MVS predicts that alpha-Al₄SiC₄ (uniaxially strained by +1% along [0001]) has a calculated smallest direct gap of 2.289 eV. In experiments on unstrained Al4SiC4 (hexagonal wurtzite-type Al4SiC4, P63mc), the smallest direct gap is 3.2 eV (phase modulated spectroscopic ellipsometry).
PBE0 predicts that SeO₂ (Pmc2₁, orthorhombic) ((100) plane strained biaxially by +1.5%, remaining dimensions unchanged) has a calculated smallest direct gap of 6.251 eV and a median energy of the optical transitions of 9.454 eV.
r2SCAN0 gives PbS (P63mc) (+1% biaxial strain in the (0001) plane) a calculated smallest direct gap of 1.566 eV. Experiment gives unstrained PbS (rocksalt, Fm-3m) a smallest direct gap of 0.41 eV (300 K).
HSE06+D3 predicts that C₁₄H₁₆Cl₂N₂O₆ (P1̄, triclinic) (P = 1 GPa) has a calculated smallest direct gap of 2.531 eV.
r2SCAN+D3(BJ) predicts that C8H10N2 (P21/c) has a calculated smallest direct gap of 6.575 eV.
HSE06 predicts that In4B3P7 (Imm2) (at 12 GPa) has a calculated smallest direct gap of 1.016 eV.
HSEsol predicts that AlBN₂ (P3m1, trigonal) has a calculated smallest direct gap of 3.314 eV.
GW (G0W0@PBE) gives Y2O3 (Pbca) (on the lattice of In2O3) a calculated smallest direct gap of 6.164 eV. Experiment gives unstrained Y2O3 (Ia-3) a band gap of 5.6 eV (approximate).
GLLB-SC predicts that GaNbO4 (C2/m) (+1.5% biaxial strain in the (001) plane) has a calculated smallest direct gap of 6.250 eV.
M08-SO predicts that InAsS (C2/m, monoclinic) has a calculated smallest direct gap of 3.912 eV.
HSE06 predicts that LaYbH₂O₄ (Pm, monoclinic) (-1.6% isotropic strain within the (100) plane) (remark: 4f levels left out) has a calculated smallest direct gap of 5.585 eV, a median energy of the optical transitions of 11.91 eV, an energy relative to the unstrained cell of 3.856 meV/atom and a mean in-plane stress, positive in tension of -3.107 GPa.
PBEsol gives LaBiAl₂O₆ (P3̄m1, trigonal) a calculated smallest direct gap of 2.472 eV.
TASK gives CaZn₅Se₂Te₄ (P3m1, trigonal) a calculated smallest direct gap of 2.025 eV.
DD-r2SCANH predicts that AgInSe₂ (P4₂/m, tetragonal) (uniaxially strained by -0.5% along [100]) has a calculated smallest direct gap of 4.326 eV. In the lab, unstrained AgInSe2 (chalcopyrite, I-42d) shows a band gap of 1.24 eV (direct).
TASK gives SbSe₂ (C2/m, monoclinic) (+2% isotropic strain within the (001) plane) a calculated smallest direct gap of 1.685 eV.
r2SCAN gives Ca₅B₃O₉F (Cm, monoclinic) a calculated smallest direct gap of 4.864 eV.
PBEsol gives Mg₆SSe₄Te (P3m1, trigonal) a calculated smallest direct gap of 1.529 eV.
HSE06 predicts that FeSbSe (P21/c) (+2.4% biaxial strain in the (001) plane, other dimensions held) has a calculated smallest direct gap of 1.417 eV, an energy relative to the unstrained cell of 17.58 meV/atom and a mean in-plane stress, positive in tension of 6.327 GPa.
HSE06 gives RbK2Tl3I6 (C2/m) a calculated smallest direct gap of 3.847 eV and a hole mass (harmonic mean over directions) of 1.201 m_e.
PBE0 gives ScInGaAlAs₄ (Pm, monoclinic) (P = 1 GPa) a calculated smallest direct gap of 2.101 eV.
HSE06+D3 gives As₂S₃ (P1̄, triclinic) (-1% isotropic strain within the (001) plane) a calculated smallest direct gap of 3.025 eV, an energy relative to the unstrained cell of 0.972 meV/atom and a mean in-plane stress, positive in tension of -0.519 GPa. In experiments on unstrained As2S3 (phase not stated), the smallest direct gap is 2.8 eV (single crystal, absorption).
LDA+U gives ordered NaAl₀.₂₅Ga₀.₇₅O₂ (P1, triclinic) (lattice parameters set to Cu₄AlGa₃O₈ values) a calculated smallest direct gap of 3.574 eV.
HSE06 gives YAuOS (Cmme, orthorhombic) a calculated smallest direct gap of 1.180 eV and a hole mass (harmonic mean over directions) of 0.338 m_e.
MS-PBEl predicts that ordered In₀.₅Ga₀.₅P₀.₅As₀.₅ (Pmm2, orthorhombic) has a calculated smallest direct gap of 0.572 eV.